First-principles data

We ran r²SCAN on NaGaO2 (space group I-42d) and found that its mean lattice thermal conductivity at 300 K is 7.015 W/(m K), its lattice thermal conductivity across the c axis at 300 K is 7.006 W/(m K), its lattice thermal conductivity along the c axis at 300 K is 7.032 W/(m K) and its mean lattice thermal conductivity at 300 K with a single isotope of each element is 7.032 W/(m K). We ran PBEsol on PbHfO3 (space group R-3) (remark: doubtful) and found that its mean lattice thermal conductivity at 300 K is 4.343 W/(m K), its lattice thermal conductivity across the c axis at 300 K is 6.046 W/(m K) and its mean lattice thermal conductivity at 300 K with a single isotope of each element is 4.348 W/(m K). We ran r²SCAN on wurtzite ZnSe (space group P63mc) (+1% biaxial strain in the (11-20) plane) and found that its mean lattice thermal conductivity at 300 K is 15.67 W/(m K), its lattice thermal conductivity across the c axis at 300 K is 15.43 W/(m K), its lattice thermal conductivity along the c axis at 300 K is 16.15 W/(m K) and its mean lattice thermal conductivity at 300 K with a single isotope of each element is 16.66 W/(m K). Experiment gives unstrained ZnSe (F-43m) a thermal conductivity of 18 W/(m K) (polycrystal, CVD), a thermal conductivity of 18 W/(m K) (300 K, CVD material) and a thermal conductivity of 19 W/(m K) (300 K). When Zn8SeTe7 (space group P-42m) is calculated with r²SCAN (remark: doubtful), the mean lattice thermal conductivity at 300 K is 12.51 W/(m K), the lattice thermal conductivity across the c axis at 300 K is 12.72 W/(m K), the lattice thermal conductivity along the c axis at 300 K is 12.08 W/(m K) and the mean lattice thermal conductivity at 300 K with a single isotope of each element is 12.90 W/(m K). We ran PET-OMat-S (machine-learned potential) on BaZnO2 (space group Cmcm) and found that its mean lattice thermal conductivity at 300 K is 3.341 W/(m K) and its mean lattice thermal conductivity at 300 K with a single isotope of each element is 3.357 W/(m K). We ran PET-OMAD-S (machine-learned potential) on Zn2SSe (space group P63mc) and found that its mean lattice thermal conductivity at 300 K is 16.10 W/(m K), its lattice thermal conductivity across the c axis at 300 K is 16.78 W/(m K), its lattice thermal conductivity along the c axis at 300 K is 14.74 W/(m K) and its mean lattice thermal conductivity at 300 K with a single isotope of each element is 16.84 W/(m K). When HfOSe (space group P4/nmm) is calculated with PET-OMat-S+D3(BJ) (machine-learned potential), the mean lattice thermal conductivity at 300 K is 10.55 W/(m K), the lattice thermal conductivity across the c axis at 300 K is 12.76 W/(m K), the lattice thermal conductivity along the c axis at 300 K is 6.127 W/(m K) and the mean lattice thermal conductivity at 300 K with a single isotope of each element is 10.87 W/(m K). We ran PET-MAD-S 1.6 (machine-learned potential) on MgCO3 (space group P321) (uniaxial strain ∥ [0001]: +2%) and found that its mean lattice thermal conductivity at 300 K is 8.070 W/(m K), its lattice thermal conductivity across the c axis at 300 K is 8.600 W/(m K), its lattice thermal conductivity along the c axis at 300 K is 7.010 W/(m K) and its mean lattice thermal conductivity at 300 K with a single isotope of each element is 8.149 W/(m K). In experiments on MgCO3 (R-3c), the thermal conductivity is 7.95 W/(m K) (polycrystal, 99% dense, 308 K, measured on a machined disk). In experiments on unstrained MgCO3 (R-3c), the thermal conductivity is 7.32 W/(m K) (polycrystal, 99% dense, 308 K, steady state). In experiments on unstrained MgCO3 (magnesite, R-3c), the thermal conductivity is 5.83 W/(m K). When Ga2AlAs3 (space group I-4m2) is calculated with PET-OMat-S+D3(BJ) (machine-learned potential), the mean lattice thermal conductivity at 300 K is 29.92 W/(m K), the lattice thermal conductivity across the c axis at 300 K is 32.35 W/(m K), the lattice thermal conductivity along the c axis at 300 K is 25.05 W/(m K) and the mean lattice thermal conductivity at 300 K with a single isotope of each element is 30.35 W/(m K). When LiZnSeCl (space group R3m) is calculated with r²SCAN, the mean lattice thermal conductivity at 300 K is 7.205 W/(m K), the lattice thermal conductivity across the c axis at 300 K is 8.792 W/(m K), the lattice thermal conductivity along the c axis at 300 K is 4.032 W/(m K) and the mean lattice thermal conductivity at 300 K with a single isotope of each element is 7.466 W/(m K). When GaAl3As4 (space group P-43m) (+1.5% biaxial strain in the (001) plane) is calculated with PET-OMat-S+D3(BJ) (machine-learned potential), the mean lattice thermal conductivity at 300 K is 39.71 W/(m K), the lattice thermal conductivity across the c axis at 300 K is 39.80 W/(m K), the lattice thermal conductivity along the c axis at 300 K is 39.52 W/(m K) and the mean lattice thermal conductivity at 300 K with a single isotope of each element is 40.14 W/(m K). We ran PET-OMat-S+D3(BJ) (machine-learned potential) on WZ AlAs (under an applied pressure of 4 GPa) and found that its mean lattice thermal conductivity at 300 K is 58.49 W/(m K), its lattice thermal conductivity across the c axis at 300 K is 55.83 W/(m K), its lattice thermal conductivity along the c axis at 300 K is 63.80 W/(m K) and its mean lattice thermal conductivity at 300 K with a single isotope of each element is 58.49 W/(m K). Measurements on AlAs (F-43m) at ambient pressure find a thermal conductivity of 91 W/(m K) (300 K, handbook value) and a thermal conductivity of 84 W/(m K) (bulk, approximate value). Measurements on AlAs (sphalerite, F-43m) at ambient pressure find a thermal conductivity of 84 W/(m K) (300 K). When Al2BAs3 (space group I-4m2) is calculated with PET-OMAD-S+D3(BJ) (machine-learned potential), the mean lattice thermal conductivity at 300 K is 38.16 W/(m K), the lattice thermal conductivity across the c axis at 300 K is 44.88 W/(m K) and the mean lattice thermal conductivity at 300 K with a single isotope of each element is 38.56 W/(m K). We ran PET-OMAD-S (machine-learned potential) on InAl3N4 (space group P3m1) (under an applied pressure of 4 GPa) and found that its mean lattice thermal conductivity at 300 K is 90.23 W/(m K), its lattice thermal conductivity across the c axis at 300 K is 119.9 W/(m K), its lattice thermal conductivity along the c axis at 300 K is 30.96 W/(m K) and its mean lattice thermal conductivity at 300 K with a single isotope of each element is 90.65 W/(m K). We ran r²SCAN on CdHgSe2 (space group P-4m2) (remark: doubtful: two programs disagree under PBEsol) and found that its mean lattice thermal conductivity at 300 K is 1.186 W/(m K), its lattice thermal conductivity across the c axis at 300 K is 1.271 W/(m K), its lattice thermal conductivity along the c axis at 300 K is 1.016 W/(m K) and its mean lattice thermal conductivity at 300 K with a single isotope of each element is 1.192 W/(m K). When B3PAsSb (space group Imm2) (at 9 GPa) is calculated with PET-MAD-S 1.6 (machine-learned potential), the mean lattice thermal conductivity at 300 K is 225.8 W/(m K) and the mean lattice thermal conductivity at 300 K with a single isotope of each element is 265.6 W/(m K).